Cs2Cu3SnF12 (R-3m, No. 166)
functional: r²SCAN+D3(BJ)
remark: not the ground state
maximum local spin moment: 0.798 Bohr magnetons
expt.: Cs2Cu3SnF12 (monoclinic low-temperature phase, P21/c): ordered moment = 0.52 μB (for Cu, 10 K, neutron powder diffraction)

Hf3CrAl2C2 (P3m1, No. 156), substitutional Si on the C site (next to 3 Cr and 3 Hf), substituted fraction x = 1/8
functional: r2SCAN meta-GGA
remark: doubtful
density of states within about 0.4 eV of the Fermi energy: 0.374 states/eV per atom
total spin magnetic moment of the cell: 8.687 Bohr magnetons
maximum local spin moment: 2.595 Bohr magnetons

trigonal lithium niobate, substitutional Pt on the Nb site, substituted fraction x = 1/8
functional: HSE06 hybrid DFT
computed largest spacing between adjacent energy levels near the Fermi level: 2.134 eV
computed HOMO-LUMO gap: 0.932 eV
total spin magnetic moment of the cell: 1 Bohr magnetons
maximum local spin moment: 0.412 Bohr magnetons
expt.: undoped LiNbO3 (ferroelectric, congruent, R3c): optical gap = 3.94 eV (UV-VIS absorption)

Cd2Zn3Se5 (R3m), (11-20) surface, 6.1 Å film
functional: WC
remark: doubtful: it includes the strain energy of another functional's geometry
surface energy γ: 0.43 J/m²

AuAg4In7 (Amm2, No. 38)
functional: r2SCAN meta-GGA
density of states within about 0.4 eV of the Fermi energy: 0.356 states/eV per atom

Cd3Hg3S2Se4 (P1, No. 1)
functional: PET-OMAD-S (machine-learned potential)
Hill-averaged shear modulus G_H: 14.18 GPa
E_Hill: 39.07 GPa
highest Γ-point phonon frequency of the simulation cell: 263.9 cm⁻¹
E_mix (ref. Cd3SSe2 and Hg3SSe2, both Cc): 1.113 meV per atom
VRH Poisson's ratio: 0.377
longitudinal wave velocity of the polycrystalline aggregate: 3.278 km s⁻¹

VMo3 (Immm)
functional: N12
remark: doubtful: it includes the strain energy of another functional's geometry
formation energy per atom: -0.08 eV per atom

Cu3Au-type VPt3, substitutional Fe on the Pt site, substituted fraction x = 1/24
functional: r2SCAN meta-GGA
remark: doubtful: the run may have ended in a false, metastable or unconverged electronic or spin state
a-axis length: 3.894 Å
mean distance between the dopant and its 12 nearest neighbours: 2.730 Å
volumetric strain based on volume per atom: -0.335 %

HfCoSi (P4/nmm, No. 129), (100) face, 5.5 Å thick film
functional: r2SCAN meta-GGA
avg. NN distance r_NN: 2.408 Å
separation of the film's two opposite outermost atomic planes: 3.839 Å
closest atom–atom distance: 2.234 Å

Nb4GaGe (P4/mcc, No. 124), (101) face, 8.0 Å thick film
functional: HSE06 hybrid DFT
computed band gap: 0.00 eV

ordered ZnSe0.25Te0.75 (P-43m, No. 215), neutral Te-on-Se antisite, 32-atom cell, μ_i = μ_i(pure element)
functional: DFT (PBEsol)
E_form: 0.41 eV

RuPdGa2 (Cmmm, No. 65)
functional: r2SCAN meta-GGA
mean atomic volume: 14.0 Å^3/atom

half-Heusler HfIrSb, substitutional Nb on the Hf site, substituted fraction x = 1/16
functional: r2SCAN meta-GGA
a-axis length: 6.297 Å
mean distance between the dopant and its 4 nearest neighbours: 2.690 Å
volumetric strain based on volume per atom: -0.137 %

Ta15Ru (Pm-3m, No. 221), neutral missing Ta atom (site 3 of 4), supercell size: 32 atoms, chemical potential limit: Ru-rich
functional: r2SCAN meta-GGA
E_form: 3.33 eV

D019 MoCo3
functional: PBEsol+DMFT
max. long-lived d moment (PM state): 0.264 Bohr magnetons
highest instantaneous on-site magnetic moment of the d electrons: 1.772 Bohr magnetons

Mo2SSe2Te, two-dimensional crystal
functional: r2SCAN meta-GGA
remark: doubtful
EA: 3.64 eV

V5Au (Cmmm), (100) surface, 4.4 Å film
functional: HISS
density of states within about 0.2 eV of the Fermi energy: 0.778 states/eV per atom

Ti4CuAl3 (P4/mmm, No. 123), substitutional Ge on the Al site (site 2 of 2), substituted fraction x = 1/12
functional: PET-OMat-S (machine-learned potential)
energy of substitution: -0.23 eV

Co5PtAl6 (Cmmm), neutral Co vacancy (site 2 of 3), 36-atom cell
functional: r2SCAN meta-GGA
density of states within about 0.4 eV of the Fermi energy: 0.365 states/eV per atom
spin polarisation in the vicinity of the Fermi level: 29.71 %
total spin magnetic moment of the cell: 5.649 Bohr magnetons
maximum local spin moment: 0.872 Bohr magnetons

K5AuI4 (I4/mmm, No. 139), (110) face, 13.9 Å thick film
functional: DFT-LDA
VBM depth below vacuum: 5.39 eV

Ba3Y2O6 (I4/mmm, No. 139), (101) face, 8.5 Å thick film
functional: DFT (PBEsol)
surface energy γ: 0.63 J/m²

Sr2Ag2Ga (C2/c, No. 15)
functional: r²SCAN+rVV10
formation energy per atom: -0.32 eV per atom

ordered MoSi0.5Ge1.5 (Cm, No. 8)
functional: DFT-LDA
remark: doubtful: it includes the strain energy of another functional's geometry
formation energy per atom: -0.23 eV per atom

Ga2AlP2As (P3m1), Sn substituting for P (site 3 of 4), 1 in 12
functional: r2SCAN meta-GGA
a-axis length: 3.932 Å
unit-cell parameter c: 19.32 Å
mean distance between the dopant and its 4 nearest neighbours: 2.567 Å
volumetric strain based on volume per atom: 2.111 %